DFT results

PBE run on Sm4Fe3B6 (R-3m) finished: unit-cell parameter a = 5.366 angstrom, lattice parameter c = 22.38 angstrom
PBE+D3 run on GaAl2BN4 (Cm) finished: computed minimum direct band gap = 3.016 eV
PBE run on AlGaO3 (R3c) finished: electron effective mass m* = 0.32 m_0
PBE run on BaSrIn2O5 (Cc), +1.5% uniaxial strain along [100], other dimensions held finished: electron effective mass m* = 0.26 m_0
HSE03 run on Cd5ZnO6 (P-3m1) (remark: doubtful: the step to a band edge, which was taken from another method's bands, may not hold here) finished: computed energy gap = 0.8 eV [expt.: Cd5ZnO6 (alloy, Fm-3m): band gap 1.09 eV (film, ARPES)]
r2SCAN run on Al4P3As (I-42m) finished: volume = 21 Å³ per atom
PET-OMAD-S (machine-learned potential) run on SnSi4C5 (P3m1), +0.8% biaxial strain in the (0001) plane finished: strain energy = 2.053 meV atom⁻¹, average in-plane stress (tensile positive) = 3.644 GPa
PET-OMat-S (machine-learned potential) run on Na2O (Pn-3m) finished: volume = 22 Å³ per atom [expt.: Na2O (Fm-3m): volume 14.25 Å³/atom (diffraction)]
SCAN run on KNaSe (F-43m) finished: volume = 32 Å³ per atom [expt.: KNaSe (Pnma): volume 28.00 Å³/atom (diffraction)]
PBE+D3(BJ) run on NiTeSe (P3m1) finished: volume = 19 Å³ per atom
GFN1-xTB (tight binding) run on h-BN (P63/mmc), -2.4% uniaxial strain along [11-20], other dimensions held finished: minimum optical phonon frequency ω_min at the Γ point (imaginary modes negative) = 18.12 cm⁻¹
PBEsol run on KRbAu2 (Fm-3m) finished: volume = 29 Å³ per atom
SevenNet-l3i5 (machine-learned potential) run on TiMoCo6 (P-6m2) (remark: without LO-TO splitting) finished: maximum zone-center phonon frequency (no LO-TO splitting) = 275 cm⁻¹
r2SCAN run on LaV2F11 (I4/mcm) finished: largest local spin magnetic moment μ_spin = 0.980 μB
MACE-MPA-0 (machine-learned potential) run on NbMo3 (Pm-3n) finished: polycrystalline shear modulus in the Voigt-Reuss-Hill approximation = 25.49 GPa, Hill Young's modulus EH = 72.81 GPa, C11 = 270.0 GPa, C12 = 118.9 GPa, C44 = 9.72 GPa
PBE run on MnAs2O6 (P-31m), -2.4% uniaxial strain along [11-20], other dimensions held finished: total magnetic moment per atom = 0.6 μB per atom